First-principles data

Compound & Space group & Case & Method & Remark & Result & experiment \\
\hline
Mo1 S4 Ti1 & #187 & neutral native Ti interstitial, pure-element reservoirs, 24-atom supercell & revPBE & doubtful: it includes the strain energy of another functional's geometry & formation energy -1.67 eV & - \\
Al1 C2 Nb4 Ru1 & #164 & B incorporated on the C sublattice (site 1 of 3), dopant: B, 25% & DFT (r2SCAN) & - & lattice constant a 3.099 Å; lattice constant c 27.48 Å; mean distance from the doped site to its 6 nearest neighbours 2.240 Å; change in volume per atom 0.842 % & - \\
C1 O8 Si2 Sn1 & #5 & - & DFT (PBE) & - & volume 12.7 Å³ per atom & - \\
Ge-IV & - & - & GFN1-xTB (tight binding) & - & density of states within about 0.4 eV of the Fermi level 0.259 states/eV per atom & - \\
Ga1 In1 O3 & #155 & Zn incorporated on the In sublattice, 1 out of 8 & DFT (PBE) & - & substitution energy 2.05 eV & - \\
alpha-Si3N4 & P31c & neutral N vacancy (site 2 of 4), 28-atom cell, Si-rich & DFT (r2SCAN) & doubtful: it includes the strain energy of another functional's geometry & formation energy 4.00 eV & - \\
Al1 F3 & #221 & neutral F vacancy, 32-atom simulation cell & LAK & - & net spin moment of the cell 1 μB; largest spin moment on one atom 0.079 μB & - \\
Hf3TiC2N2 & P4mm & neutral C-on-N antisite (next to 5 Hf and 1 Ti), 32-atom cell, from the pure elements & PW91 & doubtful: it includes the strain energy of another functional's geometry & formation energy 1.58 eV & - \\
pyrite-type CdSe2 & - & (001)-oriented surface, 13.5 Å thick film & DFT (PBE) & - & ionization energy 4.96 eV & - \\
SrSi2 & P4332 & - & DFT (PBE) & - & formation energy -0.37 eV per atom & SrSi2 (I41/amd): formation enthalpy -120.9 kJ/mol (298 K, Knudsen effusion mass spectrometry and weight loss) \\
Al4 Ga1 In1 N6 & #6 & - & DFT (PBE) & - & energy of mixing from GaAl2N3 and InAl2N3 in the Pm structure 10.59 meV/atom & - \\
matlockite-type BaFI & P4/nmm & (100) surface, 11.5 Å film & HSE06@PBE & - & calculated smallest direct gap 4.519 eV & - \\
thortveitite-type Cd2As2O7 & C2/m & (110) surface, 5.6 Å film & PBE0@PBE & - & electron affinity 4.77 eV & - \\
C1 Mo1 W1 & #18 & P incorporated on the C sublattice (next to 2 Mo and 4 W), dopant: P, 25% & DFT (PBE) & doubtful: the average over energy may be far from the value at the Fermi level itself, and can even change the other way & density of states within about 0.4 eV of the Fermi level 0.565 states/eV per atom & - \\
Ga2 In2 P1 Sb3 & #160 & - & PET-OMat-S (machine-learned potential) & - & formation energy -0.14 eV per atom & - \\
Ni1 Pt1 Si2 & #26 & (010)-oriented surface, 17.3 Å thick film & r2SCAN+rVV10 & - & work function 4.76 eV & - \\
S2 Ti1 & #122 & (110)-oriented surface, 5.7 Å thick film & hybrid DFT (HSE06) & doubtful: the cells may differ in a second way, such as a distortion that only some of them made, so their differences needn't come from the stated change & electron affinity 5.22 eV & - \\
Co4 Ge2 Hf1 Si2 Zr1 & #38 & - & DFT (PBE) & - & formation energy -0.57 eV per atom & - \\
CdHgTe2 & R3m & In substituting for Hg, 1 in 7 & DFT (LDA) & doubtful & substitution energy 0.03 eV & - \\
C54 TiSi2 & #70 & (001)-oriented surface, 6.4 Å thick film & DFT (PBEsol) & - & mean distance to the nearest neighbour 2.529 Å; distance between the film's outermost nuclei 4.301 Å; shortest distance between two atoms 2.512 Å & - \\
MgFeB4 & P6/mmm & - & SevenNet-l3i5 (machine-learned potential) & - & formation energy -0.21 eV per atom & - \\
huanzalaite (MgWO4) & - & - & DFT (r2SCAN) & - & formation energy -2.65 eV per atom & formation enthalpy -1516 kJ/mol (298 K) \\
HfZrC2 & R-3m & B substituting for C, 1 in 14 & AM05 & - & density of states within about 0.4 eV of the Fermi level 0.165 states/eV per atom & - \\
Al7 Cu1 & #47 & - & DFT (PBEsol) & doubtful & density of states within about 0.4 eV of the Fermi level 0.368 states/eV per atom & - \\
Al1 C2 Ga7 O8 & #1 & - & DFT (PBEsol) & - & mean distance from Ga to its 4 nearest neighbours 1.908 Å & - \\
pyrite-type NiAs2 & #205 & - & DFT (PBEsol) & - & density of states within about 0.4 eV of the Fermi level 0.312 states/eV per atom & - \\
Bi2 Br1 I5 & #8 & two-dimensional (2D) nanosheet, 2-layer-thick film & PBE+D3(BJ) & doubtful & electron affinity 4.13 eV & - \\
Cd5 Te6 Zn1 & #157 & neutral Te vacancy (site 1 of 3), pure-element reservoirs, 36-atom supercell & PET-OMat-S (machine-learned potential) & - & formation energy 2.48 eV & - \\
orthorhombic V2O5 & #59 & (010)-oriented surface, 17.5 Å thick film & DFT (LDA) & - & electron affinity 6.05 eV & V2O5 (Pmmn): electron affinity 6.46 eV \\
WMoGeSi3 & P4mm & Zn substituting for Si (next to 4 Ge, 4 Mo, 1 Si and 1 W), under +2% of biaxial strain in the (001) plane, 8.33% Zn & DFT (PBE) & - & density of states within about 0.4 eV of the Fermi level 0.267 states/eV per atom & - \\
Al1 Ga1 Sb2 & #26 & (010)-oriented surface, 7.5 Å thick film & DFT (PBE) & - & ionization energy 4.58 eV & - \\
Mo1 Nb1 Se2 Te2 & #187 & - & DFT (PBE) & doubtful & density of states within about 0.4 eV of the Fermi level 0.479 states/eV per atom & - \\